First-principles data

crystal & space group & system & method & remark & calculated bandgap energy [eV] & lab value \\
\hline
γ-Cu3Sn & Fm-3m & - & HSE03 & - & 0.00 & Cu3Sn (Cmcm): band gap = 0 eV (metallic, no gap) \\
Ge9Si2C & P3m1 & - & PBEsol+SOC & - & 0.00 & - \\
HfIr7 & Fm-3m & - & HSE06 & - & 0.00 & - \\
PbMn4Se2Te3 & I-4m2 & - & HSE06 & - & 1.20 & - \\
Rb2Pb3Te5 & C2/m & - & LDA & - & 0.00 & - \\
Al5Sb3Te3 & Pmm2 & biaxial ε_∥ = +1%, (001) plane & PBEsol & - & 0.68 & - \\
Mg2CrTaN4 & P2/m & uniaxial [100] strain of +0.75% & HSE06 & - & 1.66 & - \\
La2TaNbO8 & P2 & shear strain of +1.5% between the [100] and [010] directions & evGW0@PBEsol & - & 5.82 & - \\
Sc3O4Br & P4/mmm & - & PBE0-1/3 & - & 4.54 & - \\
SrMnF6 & P312 & - & DD-RSH-CAM & - & 9.34 & - \\
RuNi2Pt2Pd & P4/mmm & biaxial ε_∥ = -2%, (001) plane & HSEsol & - & 0.00 & - \\
C13H9BrN2O2Se & P21/c & - & HSE06+D3 & - & 2.45 & - \\
KTlBiH & P3m1 & - & PBEsol & - & 0.00 & - \\
Bi2Sb2STe5 & R3m & +1% uniaxial strain along [11-20] & HSE06+D3 & - & 0.74 & - \\
Ni2AgCuAl6 & P3m1 & - & rMS-RPBEl & - & 0.00 & - \\
Ta6MoW4Cu & Imm2 & - & r2SCAN & - & 0.00 & - \\
Zn3Sn2Se2Te3 & C2/m & - & HISS & doubtful: it relaxed to a cell whose proportions differ from the given one's by over 8% & 0.24 & - \\
C8H12Cl4N4O2V2 & P-1 & 2 GPa & PBEsol+DMFT & - & 1.01 & - \\
K2TiPoO6 & Fm-3m & - & PBEsol & - & 0.00 & - \\
C4H6N2Te2Ge & Pmmn & 2 GPa & HSE06+D3(BJ) & - & 2.99 & - \\
Y3Cu2In3 & P-62m & - & HSE06 & - & 0.00 & - \\
Ag6AsPS6 & R3 & at 0.5 GPa & vdW-DF2 & - & 1.29 & - \\
Tl2MnSnTe4 & I-42m & biaxial ε_∥ = -2%, (001) plane & GW (G₀W₀@r²SCAN) & - & 0.90 & - \\
Sc2ZnSb4 & P-4m2 & biaxial ε_∥ = -1.6%, (001) plane & r2SCAN & - & 0.00 & - \\